Calculated properties

PBEsol predicts that antifluorite rubidium selenide (remark: doubtful) has a m_h* (harmonic average over directions) of 2.358 m_0.
PBE gives rhombohedral germanium telluride (+1.6% biaxial strain in the (0001) plane, other dimensions held) a m_e* of 0.29 m_0.
HSE06 gives cubic boron phosphide (-1.5% uniaxial strain along [110], other dimensions held) a calculated electronic band gap of 1.99 eV. Experimentally, unstrained BP (adamantine, F-43m) has a band gap of 2.0 eV (300 K).
PET-OMAD-S (machine-learned potential) predicts that MoZrTiN3 (space group I4mm) has a G_Hill of 90.83 GPa, an aggregate Young's modulus Y (VRH) of 242.7 GPa, a C11 of 414.0 GPa, a C12 of 272.5 GPa, a C13 of 92.59 GPa and a C33 of 483.5 GPa.
PBE predicts that ordered Sn0.5Ge0.5O2 (space group I-4m2) has a calculated min. direct gap of 1.713 eV.
PBEsol predicts that Al4AsN3 (space group P-43m) has a polycrystalline longitudinal sound velocity of 8.160 km/s, a transverse elastic wave velocity in the polycrystal of 4.381 km/s and an elastic-constant Debye temperature T_D of 619.1 K.
LDA predicts that Mg4PbSi (space group P4/mmm) has a calculated electronic band gap of 0.00 eV.
PBEsol predicts that ScCuAs2 (space group P4/nmm) has an average volume per atom of 16.4 Å³ per atom.
r2SCAN gives TiLi2Al (space group Fm-3m) a frequency of the lowest Γ-point optical mode (negative values denote imaginary frequencies) of 241.4 1/cm, a λ_e-ph of 0.474 and an electron mean free path at 300 K of 3.140 nm.
PW91 predicts that Pt2Al3 (space group P-3m1) (-1.5% biaxial strain in the (0001) plane) has an average volume per atom of 16.1 Å³ per atom.
PBEsol gives β-tin (space group I4_1/amd) (-0.8% biaxial strain in the (001) plane) (remark: without LO-TO splitting) a highest phonon wavenumber at q = 0 (without LO–TO splitting) of 138 1/cm. Experiment gives Sn (β-Sn, I41/amd) a highest zone-centre phonon of 126.6 cm⁻¹ (Γ5 mode, zero-pressure value of fit to pressure data, Raman spectroscopy).
PET-OMAD-S (machine-learned potential) predicts that Hf3TiH8 (space group I4/mmm) has a formation energy of -0.58 eV per atom.
PBEsol gives LiBaAs (space group P-6m2) (at 1.5 GPa) a volumetric strain of -3.662 %.
RPBE gives AlB2-type zirconium diboride an electronic density of states near the Fermi level (within about 0.2 eV) of 0.103 states/eV per atom.
PBEsol gives CuAl (space group P6_3/mmc) a C13 of 73.33 GPa, a C33 of 269.9 GPa, a C44 of 48.30 GPa, a direction-averaged Drude plasma frequency of 6.926 eV, a free-carrier plasma energy in the ab plane of 6.979 eV and an unscreened plasma frequency along c of 6.819 eV.
r2SCAN predicts that delafossite CuRhO2 has an average volume per atom of 11.8 Å³ per atom. In experiments on it, the volume is 11.71 Å³/atom (diffraction).
PBEsol predicts that VCr3 (space group Fm-3m) has an average volume per atom of 11.5 Å³ per atom.
PBEsol predicts that Li2CuAs (space group P6_3/mmc) has a D_calc of 4.339 g cm⁻³, an average distance from each atom to its closest neighbor of 2.493 Å, a lattice constant a of 4.130 Å, a c-axis lattice parameter of 7.893 Å and an average nearest-neighbor distance at the 11-coordinate As site of 2.613 Å.
GFN1-xTB (tight binding) gives InB3P4 (space group I-42m) (remark: without LO-TO splitting) a highest phonon wavenumber at q = 0 (without LO–TO splitting) of 633 1/cm.
EAM (force field) gives TiMo (space group Cmmm) (remark: doubtful: it relaxed to a cell whose proportions differ from the given one's by over 8%) an average volume per atom of 16.5 Å³ per atom.
PBEsol gives Ni2Ga3 (space group P-3m1) (-1% biaxial strain in the (0001) plane) (remark: doubtful) a strain-induced change in total energy of 2.471 meV/atom.
PET-OMAD-S (machine-learned potential) gives zircon-type lutetium orthovanadate (space group I4_1/amd) (remark: without LO-TO splitting) a highest phonon wavenumber at q = 0 (without LO–TO splitting) of 853 1/cm. Experimentally, it has a highest zone-centre phonon of 900 cm⁻¹ (single crystal, polarized micro-Raman spectroscopy).
PBE predicts that NiCu2Al (space group F-43m) has a formation energy of -0.28 eV per atom.
PBEsol gives hcp Sc (space group P63/mmc) a frequency of the lowest Γ-point optical mode (negative values denote imaginary frequencies) of 136.7 1/cm, an ab-plane electron-phonon resistivity at 300 K of 62.67 μΩ·cm, a phonon contribution to the c-axis resistivity at 300 K of 24.75 μΩ·cm, a λ_e-ph of 0.504 and an electron mean free path at 300 K of 2.272 nm. Experimentally, it has a resistivity of 70.9 μΩ cm (in the basal plane, 295 K, handbook value) and a resistivity of 26.9 μΩ cm (α, single crystal, along c, 298 K).
PBEsol predicts that WC-type molybdenum phosphide (at 2 GPa) has a volumetric strain of -0.838 %.
PBE+D3(BJ) gives wurtzite BeO (space group P63mc) a m_h* (harmonic average over directions) of 1.041 m_0.
PBE predicts that YGaN2 (space group P3m1) (-3% biaxial strain in the (0001) plane) has an average volume per atom of 14.7 Å³ per atom.
PET-MAD-S 1.6 (machine-learned potential) gives tetragonal PTO (-1.6% biaxial strain in the (001) plane) a strain-induced change in total energy of 2.238 meV/atom and an average of the two in-plane principal stresses (tension taken as positive) of -1.721 GPa.
PBEsol+D3(BJ) gives zinc blende silicon carbide a m_h* (harmonic average over directions) of 0.500 m_0. As measured, SiC (F-43m) has a hole mass of 0.45 m_e (3C).
PBE predicts that AgMo3 (space group Pm-3m) (on the lattice of AgAl3) has an electronic density of states near the Fermi level (within about 0.2 eV) of 0.653 states/eV per atom and a ⟨v_F⟩ of 5.922 10⁵ m/s.
LDA predicts that niobium monocarbide (space group P-6m2) (on the lattice of NbN) has a bulk modulus of 377 GPa. In experiments on NbC (Fm-3m), the bulk modulus is 307 GPa (initial value from lattice parameter compression, shock-based marker pressure scale, high-pressure X-ray diffraction).
GW (G0W0@PBE) predicts that ordered Si0.5Ge0.5 (space group Pmma) (-1.5% biaxial strain in the (001) plane, other dimensions held) has a calculated electronic band gap of 0.72 eV. In experiments on Si0.5Ge0.5 (alloy, amorphous), the optical gap is 1.45 eV (film, hydrogenated a-Si,Ge:H, about 50 at.% Ge, glow discharge, Tauc plot).